{"formula": "AuSb3", "sg": "P4/mmm", "case": "constrained to the AuBi3 lattice", "xc": "rSCAN", "remark": "doubtful", "DOS within ~0.2 eV of EF [states/eV per atom]": 0.488, "mean magnitude of the group velocity on the Fermi surface [10⁵ m/s]": 10.19}
{"formula": "RuCoNi2Si8", "sg": "R3m", "case": "at 6 GPa", "xc": "PBEsol", "DOS within ~0.4 eV of EF [states/eV per atom]": 0.257}
{"formula": "α-GaPO4", "case": "(0001) plane strained biaxially by +3.6%", "xc": "GLLB-SC", "calculated minimum vertical band gap [eV]": 8.196, "experimental value": "unstrained GaPO4 (P3121): band gap 7.1 eV"}
{"formula": "PbZnSSe", "sg": "P3m1", "xc": "r2SCAN", "volume per atom [Å³/atom]": 27.7}
{"formula": "As2Se3", "sg": "C2/m", "case": "(100) plane strained biaxially by +1%", "xc": "PBE+D3(BJ)", "volume per atom [Å³/atom]": 23.2, "experimental value": "unstrained As2Se3 (C2/m): volume 23.13 Å³/atom (diffraction)"}
{"formula": "Na2MgSe2", "sg": "Ibam", "case": "+2.4% uniaxial strain along [001], other dimensions held", "xc": "PBEsol", "remark": "without LO-TO splitting", "highest optical phonon frequency at Γ [cm⁻¹]": 344}
{"formula": "PdAg7", "sg": "Pmm2", "xc": "GFN1-xTB (tight binding)", "volume per atom [Å³/atom]": 18.5}
{"formula": "In3GaTeSe3", "sg": "P3m1", "case": "uniaxially strained by +2% along [0001]", "xc": "PET-MAD-S 1.6+D3(BJ) (machine-learned potential)", "volume per atom [Å³/atom]": 30.1}
{"formula": "zincblende SiGe", "sg": "F-43m", "case": "(001) plane strained biaxially by -0.75%", "xc": "PBE", "remark": "without LO-TO splitting", "highest optical phonon frequency at Γ [cm⁻¹]": 404, "experimental value": "Si0.5Ge0.5 (diamond-type random alloy, Fd-3m): highest zone-centre phonon 490 cm⁻¹ (film, 300 K, Raman scattering)"}
{"formula": "Ni2PClBr2", "case": "sheet, uniaxial strain of +1.5% in the sheet plane, transverse to the shortest primitive vector", "xc": "PBEsol", "DOS within ~0.2 eV of EF [states/eV per atom]": 0.408, "DOS spin polarization near EF [%]": 1.64, "largest atomic spin magnetic moment [μ_B]": 0.753, "uniaxial stress (tension positive) [N/m]": 0.846}
{"formula": "BaSrZr2O6", "sg": "P4/mmm", "case": "[100], [001] shear strain component = +1.8%", "xc": "optB88-vdW", "remark": "doubtful: the result may have an error that comes from the set-up or the analysis", "effective mass of electrons [mₑ]": 0.49}
{"formula": "MoCo2Al", "sg": "P4/mmm", "xc": "PBEsol", "ρ_calc [g/cm3]": 8.209, "average distance from each atom to its closest neighbor [Å]": 2.517, "length of lattice vector a [Å]": 4.254, "cell length c [Å]": 2.692, "mean distance d_avg of the 8 nearest atoms from the Mo site [Å]": 2.517}